titanium molybdenum nitride TiMoN2 (P-6m2) by DFT (r2SCAN) → ΔH_f -1.08 eV/atom
Fe-Ni compound FeNi7 (P4/mmm) by DFT (r2SCAN) → ΔH_f -0.06 eV/atom
thorium nickel silicide Th2NiSi2 (C2/m) by DFT (r2SCAN) → ΔH_f -0.80 eV/atom
tin selenide Sn3Se4 (Pbam) by r2SCAN+rVV10 → ΔH_f -0.43 eV/atom
Pt-Cu-Sn compound Pt2CuSn (P4/mmm) by DFT (r2SCAN) → ΔH_f -0.34 eV/atom
silver cadmium aluminum selenide AgCd2AlSe4 (I-42m) by DFT (r2SCAN) → ΔH_f -0.75 eV/atom
lithium indium oxide LiInO2 (I4_1/amd) by DFT (r2SCAN) → ΔH_f -1.95 eV/atom
copper chromium oxide CuCrO4 (Cmcm) by r2SCAN+U+rVV10 → ΔH_f -1.34 eV/atom
Sr5Pt4 (Pnma) by DFT (r2SCAN) → ΔH_f -0.85 eV/atom
Ba2Sc2O5 (Ima2) by r2SCANh → ΔH_f -3.43 eV/atom
scandium vanadium oxide Sc3VO6 (Ia-3) by r2SCAN+U → ΔH_f -3.58 eV/atom
CdCN2 (R-3m) by DFT (r2SCAN) → ΔH_f -0.02 eV/atom
Cd2Nb2O7 (Fd-3m) by DFT (r2SCAN) → ΔH_f -2.35 eV/atom
OsRuNiBa3O9 (P-3m1) by DFT (r2SCAN) → ΔH_f -2.08 eV/atom
LiYF4 (I41/a) by DFT (r2SCAN) → ΔH_f -4.06 eV/atom
rock-salt SrO (Fm-3m) by SCAN → ΔH_f -2.99 eV/atom; vs experiment: formation enthalpy = -592 kJ/mol (298 K, Kubaschewski thermochemical tables)